Computed values

PET-MAD-S 1.6+D3(BJ) (machine-learned potential) run on LuY2Ni3Sb3 (P3m1), -2% uniaxial strain along [11-20] finished: atomic volume = 20.2 Å^3/atom
GGA-PBE run on MgCdZn2O4 (No. 156), +2.25% biaxial strain in the (11-20) plane, other dimensions held finished: E_strained − E_unstrained = 9.105 meV per atom, mean in-plane stress (negative in compression) = 5.295 GPa
HSE06@PBE run on In4Se3S (P3m1), +1.5% biaxial strain in the (0001) plane, other dimensions held finished: calculated electronic band gap = 0.86 eV
SevenNet-l3i5 (machine-learned potential) run on MoSi2C3 (No. 44) finished: E_f = 0.16 eV/atom
rigid-ion Morse (force field) run on cubic SrTiO3 (No. 221), +3% uniaxial strain along [001] (remark: without LO-TO splitting) finished: highest optical phonon frequency at Γ = 694 cm-1; vs experiment: unstrained SrTiO3 (cubic perovskite, Pm-3m): highest zone-centre phonon = 546.1 cm⁻¹ (single crystal, 300 K, FTIR reflectivity)
GGA-PBEsol run on ScPbSe2I (I-4m2) finished: atomic volume = 33.7 Å^3/atom
PET-OMat-S (machine-learned potential) run on GaAl2PAs2 (No. 8) finished: K_0 = 69 GPa
GGA-PBE run on MoReSe4 (No. 187) (remark: doubtful: the smearing may have much effect on the result) finished: electronic DOS in a window of about ±0.2 eV centered on the Fermi energy = 0.696 states/eV per atom, largest atomic spin magnetic moment = 0.045 μ_B
PBE+U run on TlFeHfF7 (No. 63) finished: E_f = -3.32 eV/atom
GGA-PBEsol run on Sc2In2GaN5 (No. 160) finished: directionally averaged hole effective mass (harmonic mean) = 0.446 m_e
HSE06@PBE run on CdZnGe2O6 (No. 146), on the lattice of CdZnHf2O6 finished: calculated E_g^dir = 2.412 eV
GGA-PBEsol run on wurtzite MgO (P63mc), at 6 GPa finished: a-axis length = 3.441 Å, c = 4.137 Å, ρ = 3.155 g/cm³, average nearest-neighbor distance ⟨d_NN⟩ = 1.987 Å, shortest O–X distance (X in the first shell) = 1.987 Å, first-shell O bond distance (max.) = 2.069 Å; vs experiment: MgO (periclase, Fm-3m) at ambient pressure: density = 3.6 g/cm³ (298 K)
GGA-PBE run on Cd2LaTaN4 (No. 119), at 6 GPa finished: calculated electronic band gap = 0.00 eV
GGA-PBEsol run on GaB2N3 (No. 44), +1.6% biaxial strain in the (001) plane finished: min. optical phonon freq. at Γ (imag. as negative) = 281.0 cm-1, ε_∞ (isotropic average) = 5.259, directionally averaged long-wavelength refractive index = 2.293
PET-OMAD-S (machine-learned potential) run on ZrVN2 (No. 187) finished: K_0 = 224 GPa
SevenNet-0 (machine-learned potential) run on ZrHfSi4 (No. 12) finished: atomic volume = 16.6 Å^3/atom
WC run on HgZn3S2Se2 (No. 38), +2% biaxial strain in the (010) plane finished: atomic volume = 23.4 Å^3/atom
GGA-PBE run on Ga2AlP3 (No. 119), at 2 GPa finished: atomic volume = 20.4 Å^3/atom
GGA-PBEsol run on Ga4As3P (No. 215) finished: min. optical phonon freq. at Γ (imag. as negative) = 73.45 cm-1
GGA-PBE run on B2 RbCl, -1% biaxial strain in the (110) plane finished: E_strained − E_unstrained = 0.657 meV per atom, mean in-plane stress (negative in compression) = -0.336 GPa
GGA-PBEsol run on gamma-Nb4N3, +3% biaxial strain in the (100) plane finished: c = 8.843 Å, ρ = 8.006 g/cm³, average nearest-neighbor distance ⟨d_NN⟩ = 2.166 Å, shortest Nb–X distance (X in the first shell) = 2.159 Å, first-shell Nb bond distance (max.) = 2.247 Å, out-of-plane strain ε_⊥ for the (100) orientation = -1.015 %; vs experiment: unstrained Nb4N3 (γ, I4/mmm): a = 4.386, c = 8.683 Å; unstrained NbN0.75 (alloy, tetragonal, I4/mmm): density = 8.32 g/cm³ (300 K, 42.9 at.% N)
r²SCAN run on YAlO3 (No. 167), +2.25% biaxial strain in the (0001) plane finished: atomic volume = 10.4 Å^3/atom; vs experiment: unstrained YAlO3 (P63/mmc): volume = 12.34 Å³/atom (diffraction)
revTPSS run on SiIn (No. 119), at 1.5 GPa finished: electronic DOS in a window of about ±0.2 eV centered on the Fermi energy = 0.457 states/eV per atom, mean carrier speed at the Fermi energy = 10.61 10⁵ m/s
GGA-PBEsol run on PtCu2Al3 (Fmm2), at 3 GPa finished: atomic volume = 13.7 Å^3/atom